| Formula | Symmetry | Theory | Remark | Calculated band gap [eV] | observed |
|---|---|---|---|---|---|
| SnPrLi | F-43m | HSE06 | 4f levels left out | 0.00 | - |
| Na4Ge2Te5 | P-1 | r2SCAN+rVV10 | - | 1.29 | - |
| TlB2F7 | P-6m2 | r2SCAN0 | - | 8.20 | - |
| GdRbCs2I6 | P31c | PBE | - | 1.71 | - |
| PbLa3 | Pm-3m | r2SCAN | - | 0.00 | - |
| Cs2P2S6 | Immm | G0W0 with spin-orbit coupling | - | 3.96 | - |
| strontium azide | Fddd | HSE06 | - | 4.96 | - |
| indium(I) bromide | Cmcm | DD-RSH-CAM with spin-orbit coupling | - | 1.30 | band gap = 2.13 eV (an indirect exciton gap, at 2 K, by wavelength-modulated absorption, on a single crystal) |
| BaCuSi2O6 | I4/mmm | HSE06 | - | 4.32 | - |
| SnCaK2 | Fm-3m | HSE06 | - | 0.00 | - |
| SnZr2N4 | Fd-3m | r2SCAN | - | 0.00 | - |
| potassium auride | Fm-3m | an optimally tuned hybrid with spin-orbit coupling | - | 3.13 | - |
| Au4Rb5S8Cl | Pmmm | r2SCAN | - | 0.70 | - |
| spinel Rh2MnO4 | - | r2SCAN+U | - | 1.31 | - |
| IrOF4 | C2/c | HSE06+D3 | - | 1.87 | - |
| BZT (barium zinc tantalate) | - | r2SCANh | - | 4.84 | - |
| AlNiSc3Si4 | Cmmm | r2SCAN | - | 0.00 | - |
| AgLiPS3 | P-31m | r2SCAN+D4 | - | 1.57 | - |
| SnYF7 | P21 | HSE06 | - | 7.51 | - |
| beta-ZnP2 | P21/c | r2SCAN | - | 0.97 | band gap = 1.6 eV (beta, monoclinic, exciton optical spectroscopy) |
| Ir2Zn2In | P-3m1 | r2SCAN | - | 0.00 | - |
| Hg2Pb5Br10 | Amm2 | HSE06 | - | 2.46 | - |
| RuMg2Tb | P4mm | r2SCAN | 4f levels left out | 0.00 | - |
| Cs2ZnSnTe4 | I-42m | HSE06 | - | 1.62 | - |